When Pt2YbBa2 in P-3m1, trigonal is calculated with r²SCAN, the density is 7.54 g/cc, the cohesive energy is 4.35 eV per atom and the electronic DOS g(EF) is 0.942 per eV per atom.

We ran r²SCAN on GaHg2Ag3O2 in P-3m1, trigonal and found that its cell volume per atom is 15.7 Å^3/atom.

As measured, LaRu2 (Fd-3m) has a volume of 19.49 Å³/atom (diffraction). We ran r²SCAN on C15 LaRu2 in Fd-3m and found that its cell volume per atom is 18.9 Å^3/atom.

When YLa in I41/amd, tetragonal is calculated with PBEsol with the coupling to phonons, the electronic heat capacity coefficient γel is 24.32 mJ/(mol K²).

We ran r2SCAN+rVV10 on GaInZn3S5 in R3m, rhombohedral and found that its E_f is -0.77 eV per atom.

We ran r2SCAN, static, by perturbation theory on stibiotantalite (TaSbO4) and found that its static Kurtz–Perry effective NLO coefficient dKP is 3.48 pm/V and its maximum static SHG coefficient for parallel polarizations is 5.50 pm/V.

We ran r²SCAN on HgMg2 in Pmma, orthorhombic and found that its density is 6.57 g/cc, its cohesive energy is 1.46 eV per atom and its electronic DOS g(EF) is 0.345 per eV per atom.

When Hf4N3 in R-3m, rhombohedral is calculated with r²SCAN, the net magnetization is 0.00 Bohr magnetons per atom.

When NdRu2Ir2B4 in P42 is calculated with r2SCAN+rVV10 (remark: 4f moments left out), the net magnetization is 0.00 Bohr magnetons per atom.

Measurements on PdS2 (Pbca) find a formation enthalpy of -78 kJ/mol (give or take 0.044, at 298 K). When orthorhombic PdS2 in Pbca is calculated with r2SCAN+rVV10, the E_f is -0.34 eV per atom.

When Ga2MgGe2O8 in P21/c, monoclinic is calculated with r²SCAN, the conduction-band effective mass is 0.36 mₑ.

When LiNa2F3 in C2/m, monoclinic is calculated with PBEsol, the E_f is -2.75 eV per atom.

We ran r2SCAN+rVV10 on NaSbTe2 in Cc, monoclinic and found that its calculated Kane parameter Ep for the transition across the lowest direct bandgap is 2.41 eV and its calculated offset of the absorption edge above Eg is 0.16 eV.

We ran r2SCAN+rVV10 on potassium diiodoargentate in Pnma, orthorhombic and found that its density is 4.46 g/cc, its decomposition energy ΔEd (compound minus competing phases) is 19 meV/atom and its cohesive energy is 2.71 eV per atom.

When Zr2N2ICl in Pmm2, orthorhombic is calculated with r2SCAN+rVV10, the energy separation to the next band at the valence band maximum is 0.35 eV, the smallest vertical gap to the next band up among states near the conduction band edge is 1.28 eV, the smallest separation ΔE_min to the next band for near-edge hole states is 0.29 eV and the mean in-plane effective mass of holes mh* is 0.37 mₑ.

In the lab, HBO2 (phase not stated) shows a density of 2.486 g/cm³. When metaboric acid in C2, monoclinic is calculated with r²SCAN, the density is 2.53 g/cc and the cohesive energy is 5.50 eV per atom.

We ran r²SCAN on CsLuF4 in Cmcm and found that its cell volume per atom is 20.8 Å^3/atom.

When antimony trioxide in R3m, rhombohedral is calculated with r²SCAN, the net magnetization is 0.00 Bohr magnetons per atom.

We ran PBEsol on NaTmTl2 in Fm-3m and found that its PBEsol (∂P/∂T)_V at 300 K is 2.54 MPa/K and its isentropic temperature-pressure coefficient (PBEsol, 300 K) is 10.6 K/GPa.

We ran r²SCAN on Ir2Y2Ge3As in Immm, orthorhombic and found that its net magnetization is 0.00 Bohr magnetons per atom.

When IrRh2O6 in C2/m, monoclinic is calculated with r²SCAN, the net magnetization is 0.00 Bohr magnetons per atom.

When In3Zr in I4/mmm, tetragonal is calculated with r²SCAN, the density is 8.08 g/cc, the decomposition energy ΔEd (compound minus competing phases) is -15 meV/atom, the cohesive energy is 3.56 eV per atom and the electronic DOS g(EF) is 0.32 per eV per atom.

When Y2VO4(PO4) in I-4m2 is calculated with r²SCAN, the κph anisotropy (most conductive over least conductive direction) at T = 300 K in r2SCAN is 1.4, the lowest directional κL at 300 K (r2SCAN) is 7.97 W/(m K), the average relative linewidth ⟨Γ/ω⟩ at 300 K from the r2SCAN phonon Boltzmann equation is 1.3 %, the r2SCAN Boltzmann-transport lattice thermal conductivity κl along the best-conducting direction at 300 K is 11.40 W/(m K), the MFP below which phonons contribute 50% of κ_lat at 300 K (r²SCAN, BTE) is 30.7 nm and the r2SCAN-BTE orientationally averaged lattice thermal conductivity at 300 K in the isotopically pure limit is 9.13 W/(m K).

We ran HSE06 on SnRbF3 in R3m, rhombohedral and found that its calculated band gap is 5.39 eV.